First-principles data

- Fe2P-type Pt2Ge: SCAN+rVV10 average volume per atom 15.0 A^3/atom
- In2CF2 [P-3m1]: GGA-PBEsol formation energy per atom -0.78 eV atom⁻¹
- Hf2CrSi6 [C222]: PBEsol+DMFT long-time d-shell moment in the paramagnet (maximum over sites) 0.273 Bohr magnetons, largest instantaneous d-shell moment m_inst 1.990 Bohr magnetons, quasi-particle mass in units of the bare band mass 1.146
- ScPdSn [P-62m], under uniaxial strain of +1% in the [0001] direction: r²SCAN unit-cell parameter a 7.491 Å, unit-cell edge length c 3.624 Å, ρ 7.640 g/cm3, average nearest-neighbor distance ⟨dNN⟩ 2.804 Å, smallest first-neighbour distance of palladium 2.736 Å, maximum first-shell Pd–neighbour separation r_max 2.944 Å [experiment: unstrained ScPdSn (Fe2P type, P-62m): a = 7.471, c = 3.62 Å]
- Mg3Hg2Se5 [I-4m2]: mTASK conduction-band effective mass 0.27 m0
- Co2AgSb4 [R-3m]: r²SCAN bulk modulus 96 GPa
- bixbyite In2O3 [Ia-3], -1.5% biaxial strain in the (111) plane: GGA-PBEsol average volume per atom 12.9 A^3/atom [experiment: unstrained In2O3 (Ia-3): volume 12.94 Å³/atom (diffraction)]
- Pt5IrGe3 [Amm2]: PET-OMat-S (machine-learned potential) (remark: without LO-TO splitting) highest Γ-point phonon frequency 256 cm^-1
- SrPt2As [I-42d]: GGA-PBEsol average volume per atom 26.0 A^3/atom
- BaAgAuSiTe3Se [P1]: HSE06 conduction-band effective mass 0.38 m0
- iridium dinitride [P2_1/c], (100) in-plane biaxial strain of -2.25%, no out-of-plane cell relaxation: r²SCAN harmonic average of the effective mass of holes over crystal directions 0.413 m0, avg. in-plane stress (+ = tension) -25.25 GPa
- Ti2Ag [I4/mmm], under uniaxial strain of +0.75% in the [100] direction: LDA density of states within about 0.2 eV of the Fermi energy 0.715 states/eV per atom, Fermi-surface average of vF 3.204 10⁵ m/s
- Fe5PtPdNi [Amm2]: GAM calculated E_gap 0.00 eV
- C16H14IN3S2 [P1]: HSE06+D3(BJ) calculated E_gap 3.54 eV
- CoFe7B4 [Amm2]: PBEsol+DMFT long-time d-shell moment in the paramagnet (maximum over sites) 1.153 Bohr magnetons, largest instantaneous d-shell moment m_inst 2.027 Bohr magnetons, quasi-particle mass in units of the bare band mass 2.130
- HfRhAgSn [F-43m]: LAK density of states within about 0.2 eV of the Fermi energy 0.171 states/eV per atom, Fermi-surface average of vF 2.951 10⁵ m/s
- Ba3SiS4O [R3m], under 1.5 GPa pressure: GGA-PBEsol calculated minimum direct band gap 2.718 eV
- Li5NBr2 [Immm], +1.5% isotropic strain within the (001) plane: HSE06 maximum first-shell Li–neighbour separation r_max 1.971 Å, lattice strain perpendicular to the (001) planes -0.746 %
- BaSrTe2 [P4/mmm]: HSE06 calculated minimum direct band gap 2.383 eV
- GeSi5 [C222], (001) in-plane biaxial strain of +3%, no out-of-plane cell relaxation: Tersoff (force field) elastic strain energy 22.81 meV per atom, avg. in-plane stress (+ = tension) 5.598 GPa
- BaSrIn4O8 [Pm]: GGA-PBEsol harmonic average of the effective mass of holes over crystal directions 1.447 m0
- ZnPbTi4N2 [P-6m2], +1.6% isotropic strain within the (0001) plane: CHGNet 0.3.0 (machine-learned potential) elastic strain energy 4.509 meV per atom, avg. in-plane stress (+ = tension) 2.788 GPa
- TaNi6Si [P4/mmm]: vdW-DF-cx density of states within about 0.2 eV of the Fermi energy 0.515 states/eV per atom
- Zr2CoNiSi2 [R-3m]: r2SCAN+rVV10 formation energy per atom -0.31 eV atom⁻¹